Computed values

- CaMgAgAu (Cm): DFT-r2SCAN ρ$_{calc}$ 6.840 g/cm^3, average nearest-neighbour interatomic distance 2.838 Å, avg. distance from Au to its 10 NNs 2.996 Å, avg. distance from Ag to its 10 NNs 3.015 Å
- Nb$_3$Mo$_2$Ru (P4/mmm): PET-OMAD-S (machine-learned potential) Hill-averaged shear modulus G$_H$ 70.22 GPa, Young's modulus (Voigt–Reuss–Hill average) 190.0 GPa, elastic stiffness constant C$_{11}$ 344.4 GPa, elastic stiffness constant C$_{12}$ 162.4 GPa, elastic stiffness constant C$_{13}$ 137.3 GPa, elastic stiffness constant C$_{33}$ 370.2 GPa
- A15 V$_3$Pt, uniaxial strain ε = +0.75% along [110]: DFT-PBEsol wavenumber of the lowest-lying optical phonon at the Brillouin zone centre (negative if imaginary) 89.95 cm^-1
- Ba$_2$CuAgC (P4/mmm): DFT-PBEsol electronic density of states near the Fermi level (within about 0.2 eV) 0.447 states/eV per atom, Hill-averaged shear modulus G$_H$ 24.44 GPa, Young's modulus (Voigt–Reuss–Hill average) 63.04 GPa, elastic stiffness constant C$_{11}$ 96.81 GPa, elastic stiffness constant C$_{12}$ 18.06 GPa, elastic stiffness constant C$_{13}$ 17.40 GPa
- A15 Mo$_3$Pt (Pm$\bar{3}$n): DFT-r2SCAN V/N 15.5 Å³/atom; vs experiment: volume = 15.50 Å³/atom (diffraction)
- Ti$_2$InC MAX phase, +3.6% (10$\bar{1}$0) biaxial strain, out-of-plane dimension fixed: DFT-PBEsol ρ(300 K) 14.6 μΩ-cm; vs experiment: unstrained Ti2InC (P63/mmc): resistivity = 20 μΩ cm (300 K)
- In$_2$Ga$_2$S$_3$Se (R3m): rVV10 wavenumber of the lowest-lying optical phonon at the Brillouin zone centre (negative if imaginary) 20.38 cm^-1
- KMnSe2 (I-4m2): vdW-DF-cx magnetic moment 1.00 μB per atom
- Ca3Pd6Sn2Pb (C2/m): DFT-HSE06 theoretical band gap 0.00 eV
- N$_3$Cl (Cmc2$_1$), at a pressure of 2 GPa: HSE06+D3 theoretical direct band gap 3.697 eV
- Sr$_2$Y$_2$AgAuSe$_6$ (Amm2): WC (remark: doubtful: it includes the strain energy of another functional's geometry) mixing energy relative to SrYAgSe$_3$ and SrYAuSe$_3$ in the Cmcm structure -0.404 meV/atom
- SrNiCuGa (R3m): DFT-HSE06 formation energy -0.30 eV/atom
- SrPt2B2N (I4/mmm), at 5 GPa: r²SCAN+SOC V/N 12.8 Å³/atom
- CsCN (Pmmn): revPBE0 theoretical band gap 7.44 eV
- La$_2$AsSb (R$\bar{3}$m): HISS electronic density of states near the Fermi level (within about 0.4 eV) 0.069 states/eV per atom
- rocksalt ZnO, uniaxial strain ε = -1% along [001]: AM05 elastic strain energy 0.508 meV/atom, σ (uniaxial, tension positive) -1.778 GPa
- Pb$_5$SnTe$_6$ (P$\bar{3}$m1): PET-MAD-S 1.6 (machine-learned potential) wavenumber of the lowest-lying optical phonon at the Brillouin zone centre (negative if imaginary) 25.17 cm^-1
- LiBa$_2$NbO$_6$ (Fm$\bar{3}$m): DFT-PBEsol K$_0$ 86 GPa
- Cd$_4$SSe$_2$Te (P$\bar{4}$m2): PBEsol+D3(BJ)-ATM (remark: without LO-TO splitting) highest Γ-point phonon frequency 263 cm^-1
- Al4N3As (P3m1), at 3 GPa: DFT (LDA) electronic density of states near the Fermi level (within about 0.2 eV) 0.137 states/eV per atom
- HfAuAl (P$\bar{6}$m2): DFT-r2SCAN (remark: without LO-TO splitting) highest Γ-point phonon frequency 336 cm^-1
- Hf$_2$TiRu$_3$Al$_6$ (Imm2): DFT-r2SCAN formation energy -0.59 eV/atom
- YCd$_2$ (P6/mmm): LDA+SOC theoretical band gap 0.00 eV
- CaLaLiS3 (C2/m): GAM harmonic average of the effective mass of holes over crystal directions 1.669 m₀